Calculations on tetragonal Sc2Al5Si in P4/mmm with PBEsol yield a cell volume per atom of 16.5 Å³ per atom.

Calculations on the (102) surface of tetragonal magnesium germanium diphosphide (MgGeP2) in P-4m2 with r2SCAN (remark: may be polar) yield a specific surface energy of 0.73 J/m2.

With Boltzmann equation in PET-MAD, on a structure that the potential relaxed and DFT didn't, we obtain for tetragonal Mg8HgV6O24 in I-4 (temperature: 300) a mean phonon thermal conductivity κph at 300 K from the Peierls-Boltzmann equation with a learned interatomic potential of 3.10 W m-1 K-1, a maximum directional lattice thermal conductivity κ_lat at T = 300 K (BTE with MLIP force constants) of 3.46 W m-1 K-1, a lowest principal lattice thermal conductivity (LTC) at 300 K from a phonon BTE calculation with a machine learning potential (MLP) of 2.37 W m-1 K-1, a κph anisotropy ratio (max/min, 300 K, MLFF + BTE) of 1.46, a Tr(κL)/3 of the isotope-pure crystal at 300 K from the phonon Boltzmann equation with an ML interatomic potential of 3.11 W m-1 K-1 and an avg. phonon linewidth/frequency (300 K, BTE, ML potential) of 2.09 %.

In the lab, CrF2 (P21/c) shows a volume of 12.96 Å³/atom (diffraction). With HSE06, we obtain for monoclinic chromous fluoride (CrF2) in P21/c a cell volume per atom of 13.4 Å³ per atom.

Calculations on rhombohedral Ca2Mg2Cu6Zn9(01-11) surface in R-3m with r2SCAN yield a specific surface energy of 1.10 J/m2.

Calculations on cubic KAcS2 in Fd-3m with r²SCAN+rVV10 yield a cell volume per atom of 30.5 Å³ per atom.

Calculations on orthorhombic Cd2AsBr in Pmc21 with r²SCAN+rVV10 yield an E_form of -0.46 eV/atom.

With r²SCAN+U, we obtain for Cu3WO6 in Pa-3 (temperature: 300) (remark: without scattering by spins) a largest eigenvalue of κ_lat (r2SCAN+U, phonon BTE, T = 300 K) of 1.56 W m-1 K-1, a κl,avg (300 K, isotopically pure, BTE, r²SCAN+U) of 1.56 W m-1 K-1, a κL along a at 300 K (BTE, r2SCAN+U) of 1.56 W m-1 K-1, a b-axis κL at 300 K from the phonon BTE with r2SCAN+U of 1.56 W m-1 K-1 and a lattice thermal conductivity along the c axis at 300 K (BTE, r2SCAN+U) of 1.56 W m-1 K-1.

With linear response in PBEsol, we obtain for rhombohedral Nb4C3N in R-3m an electron-phonon coupling constant λ of 1.07.

With r²SCAN+U, we obtain for the (02-21) surface of Na2MgMnF6 in R3 a specific surface energy of 0.74 J/m2.

Calculations on trigonal K3C4S in P3m1 with r²SCAN+rVV10, for the best-conducting or the mean polarisation yield a lowest plasmon energy (best-conducting or mean polarization) of 1.70 eV.

Calculations on monoclinic Al2Ti2TaNbO12 in Cm with r2SCAN yield an E_form of -3.18 eV/atom.

Calculations on CsSn3As3 in Pnma (temperature: 900, bands: hse06, carriers: electrons, doping: 19) with strained cells' stresses (r²SCAN) yield a P-wave modulus M as provided to AMSET of 36 GPa.

With r²SCAN, from the optical spectrum, we obtain for Mg2HfZr3N6 in C2 a Drude plasma frequency of 4.90 eV.

Calculations on orthorhombic NaGdTi2O6 in Cmc21 with r²SCAN, with HSE06's ε∞ yield a static dielectric constant ε0 of 45.4.

With r²SCANh, we obtain for Cs2LiTaO4 in Cmc21 an electronic dielectric constant of 2.77, a min. optical phonon freq. (Γ point) of 37 1/cm and a maximum zone-center phonon frequency with LO-TO splitting of 884 1/cm.

Calculations on trigonal Mg4CdSe5 in P3m1 with r²SCAN+rVV10 yield a net spin moment of 0.00 μB/atom.

Calculations on monoclinic Ta5Nb4Ni28(101) surface in C2/m (non-spin-polarized) with r2SCAN yield a specific surface energy of 2.89 J/m2.

Calculations on tetragonal LiCdInP2 in P-4m2 with r2SCAN yield a net spin moment of 0.00 μB/atom.

With Boltzmann equation in PET-MAD, on a structure that the potential relaxed and DFT didn't, we obtain for AlGeP in P3m1 (temperature: 300) a fractional contribution of the wave-like channel to κph at T = 300 K from the BTE using a machine-learning potential (MLP) of 0.77 %, a τ_4ph⁻¹/τ_tot⁻¹ for heat-carrying phonons at T = 300 K (machine-learned potential, Boltzmann equation) of 8.6 %, a phonon mean free path at which the normalized cumulative κL reaches 0.5 (BTE with an MLFF, T = 300 K) of 99.8 nm, a MLIP lattice thermal conductivity in the a direction at 300 K from the phonon BTE of 43.00 W m-1 K-1, a κph,b (300 K, MLIP + BTE) of 43.00 W m-1 K-1 and a lattice thermal conductivity κL in the c direction at 300 K from the phonon BTE with a machine learning interatomic potential of 18.32 W m-1 K-1.

Calculations on tetragonal La2MgC4 in P4/mbm with HSE06 yield a theoretical bandgap of 0.00 eV.

Calculations on tetragonal Ir2HfGa in I4/mmm (gap: HSE06) with Meep, on PBEsol yield a two-pitch best-focus delta of the mask of 7.0 nm and a contrast for dense lines and spaces on the mask of 92.7 %.

In the lab, AlSi2ON3 (β, P63/m) shows a density of 3.112 g/cm³ (calculated from lattice parameters). Calculations on monoclinic AlSi2ON3 in P21/m with r2SCAN yield a volumetric mass density of 3.11 g/cc, an energy relative to competing phases of 66 meV per atom and an energy of cohesion of 6.04 eV/atom.

Calculations on Mg3Sn in Pm-3m with r2SCAN yield a cell volume per atom of 22.1 Å³ per atom.